Calculated properties

Q: What does PBE+D4 give for the (11-20) surface of InAlCTe (R3m) (3.6 Å film)?
A: The electron affinity (EA) is 4.03 eV.

Q: What does SevenNet-0 (machine-learned potential) give for Ti₄NbC₂N₃ (R3m)?
A: The heat of formation is -1.33 eV per atom.

Task: estimate the PET-OMat-S (machine-learned potential) result for the (100) surface of TiSi (Cmmm) (10.9 Å film).
Answer: surface energy per unit area 1.49 J m-2

Task: estimate the PBE result for Sb substituting for Si in alpha-cristobalite SiO2 (P41212) (1 in 8).
Answer: total spin magnetic moment of the cell 1 Bohr magnetons and largest on-site spin moment 0.214 Bohr magnetons

Q: What does r²SCAN give for SnSi11 (P-4m2)?
A: The unit-cell edge length a is 3.909 Å and the c lattice constant is 16.62 Å.

Task: estimate the TPSS result for Hf₆ZrInN₈ (Fm3̄m) (remark: doubtful: it includes the strain energy of another functional's geometry).
Answer: heat of formation -1.50 eV per atom

Q: What does MACE-MPA-0 (machine-learned potential) give for the neutral point defect Te_Ga in Ge₂SbGaTe₅ (P3m1) (relative to the pure elements, supercell of 36 atoms) (remark: doubtful: it includes the strain energy of another functional's geometry)?
A: The defect formation enthalpy ΔHf is 0.77 eV.

Task: estimate the PET-OMat-S (machine-learned potential) result for a Nb₂WVO₈(010) slab (Cmm2) (6.8 Å thick) (remark: not the ground state).
Answer: surface energy per unit area 0.51 J m-2

Q: What does PBEsol give for a Pb₃SSeTe(112̄0) slab (P3m1) (6.6 Å thick) (remark: doubtful: it includes the strain energy of another functional's geometry)?
A: The surface energy per unit area is 0.46 J m-2.

Task: estimate the PBE result for SnSi₅C₆ (P3m1).
Answer: calculated widest band gap in the vicinity of the Fermi level 0.926 eV and calculated energy gap between occupied and unoccupied states 0.926 eV

Q: What does HSE03 give for a niobium arsenide(100) slab (I4₁md) (6.9 Å thick) (remark: doubtful: the step to a band edge, which was taken from another method's bands, may not hold here)?
A: The calculated band-gap energy is 0.00 eV.
Experiment gives bulk NbAs (I41md) a band gap of 0 eV (metallic, no gap).

Task: estimate the PBEsol result for the point defect As_O (site 3 of 3) in ordered Sn₀.₇₅Ge₀.₂₅O₂ (Immm) (1/16 substitution).
Answer: unit-cell edge length a 6.346 Å, lattice parameter b 6.741 Å, c lattice constant 6.967 Å, average nearest-neighbor distance at the 3-coordinate dopant site 2.232 Å and lattice volume change on a per-atom basis 8.406 %

Task: estimate the PBE result for the (010) surface of InGa2As3 (Imm2) (12.5 Å film).
Answer: ionization potential (IP) 4.91 eV

Task: estimate the MACE-MPA-0 (machine-learned potential) result for La₂MnGa₆ (Fm3̄m).
Answer: mean atomic volume 20.3 Å³ per atom

Q: What does PET-OMat-S (machine-learned potential) give for the (11-20) surface of Al3BiAsSb (P3m1) (4.3 Å film)?
A: The surface energy per unit area is 0.39 J m-2.

Task: estimate the PBEsol result for a stannous fluoride(001) slab (P4₁2₁2) (8.5 Å thick) (remark: doubtful: it includes the strain energy of another functional's geometry).
Answer: surface energy per unit area 0.05 J m-2

Task: estimate the EAM (force field) result for a fcc cobalt(111) slab (6.1 Å thick).
Answer: surface energy per unit area 2.41 J m-2
As measured, Co (Fm-3m) has a mean surface energy of 2.282 J/m² (high temperature, near melting point).

Q: What does LDA give for a neutral Te-on-Se antisite (site 2 of 3) in Nb2Se3Te (P3m1) (under +1% of biaxial strain in the (0001) plane, 24-atom cell)?
A: The electronic density of states near the Fermi level (within about 0.4 eV) is 0.682 states/eV per atom.

Task: estimate the MACE-MPA-0 (machine-learned potential) result for a ZnIn₂(101) slab (I4/mcm) (10.5 Å thick).
Answer: surface energy per unit area 0.43 J m-2

Q: What does PBE give for a (001) film of Nb3Au2 (about 8 Å thick)?
A: The electronic density of states near the Fermi level (within about 0.2 eV) is 1.101 states/eV per atom.

Q: What does RPBE give for ordered Cs₀.₂₅K₀.₇₅NaSe (P4̄3m) (remark: doubtful: it includes the strain energy of another functional's geometry)?
A: The mixing enthalpy with respect to F4̄3m KNaSe and F4̄3m CsNaSe is 7.087 meV atom⁻¹.

Task: estimate the PBE result for a Sn₂SiGe₃(010) slab (Cm) (slab thickness 6.3 Å, H-passivated).
Answer: ionization potential (IP) 4.38 eV

Task: estimate the PBE result for an epsilon-bismuth oxide(001) slab (Pccn) (11.2 Å thick).
Answer: electron affinity (EA) 3.80 eV

Task: estimate the PBEsol result for a cobalt monophosphide(001) slab (Pnma) (8.2 Å thick).
Answer: WF 5.13 eV